DFT results

With GGA-PBEsol, we obtain for PdPtMn2 [Pmmm] a density of states within about 0.4 eV of the Fermi energy of 0.471 states/eV per atom and a maximum site-projected spin moment of 4.066 Bohr magnetons. Experiment gives PdPtMn2 (L1_0 (CuAu-I type), Pt/Pd disordered, P4/mmm) an ordered moment of 4.093 μB (for Mn, 296 K, neutron powder diffraction).

With PET-OMat-S (machine-learned potential), we obtain for SnCuP2 [I-42d] a heat of formation of -0.03 eV per atom.

With PBE+D3(BJ), we obtain for AsSbSeTe2 [R3m] a volume per atom of 27.5 Å^3/atom.

Calculations on spinel magnesium orthosilicate (-1% [001] uniaxial strain) with GGA-PBEsol yield a calculated direct band gap of 4.972 eV. In experiments on unstrained Mg2SiO4 (forsterite, Pnma), the band gap is 8.8 eV.

With PET-MAD-S 1.6 (machine-learned potential), we obtain for Nb4AsP3 [Cm] (+0.8% biaxial strain in the (100) plane) a volume per atom of 16.5 Å^3/atom.

With LDA, we obtain for Ga3InO6 [Cm] ((010)-plane biaxial strain: -3%) (remark: doubtful) a hole effective mass m_h* harmonically averaged over directions of 0.812 m_0.

With PW91, we obtain for Pt2Si3 [P-3m1] a density of states within about 0.2 eV of the Fermi energy of 0.432 states/eV per atom.

Calculations on HgCdTe2 [P3m1] with GGA-PBE yield a volume per atom of 36.6 Å^3/atom.

Calculations on simple cubic silicon with r²SCAN yield a density of states within about 0.2 eV of the Fermi energy of 0.403 states/eV per atom and an average Fermi velocity of 13.75 10⁵ m/s.

With r²SCAN, we obtain for molybdenum (Mo) [P6_3/mmc] a density of states within about 0.2 eV of the Fermi energy of 1.167 states/eV per atom, an average Fermi velocity of 5.408 10⁵ m/s and an E − E_bcc of 500.5 meV/atom.

Calculations on AgYSTe [Pmm2] ((001)-plane biaxial strain: -1%) with LDA yield an elastic strain energy of 1.578 meV/atom and an average in-plane stress (tensile positive) of -1.061 GPa.

Calculations on titanium (Ti) [Fm-3m] with LDA yield an incompressibility of 121 GPa. When Ti (P63/mmc) is measured, the bulk modulus is 105 GPa.

Calculations on Co4CaO8 [R-3m] with GGA-PBE (remark: doubtful: the average over energy may be far from the value at the Fermi level itself, and can even change the other way) yield a spin polarization near E_F of -63.21 %.

Calculations on Zn4CdS5 [P3m1] with MS2 (remark: doubtful: it includes the strain energy of another functional's geometry) yield a heat of formation of -0.73 eV per atom.

With PET-OMAD-S (machine-learned potential), we obtain for AlBAs2 [Amm2] (remark: doubtful: it includes the strain energy of another functional's geometry) a heat of formation of 0.45 eV per atom.

Calculations on Cu2AgGe [Pm] with SevenNet-l3i5 (machine-learned potential) yield an incompressibility of 99 GPa.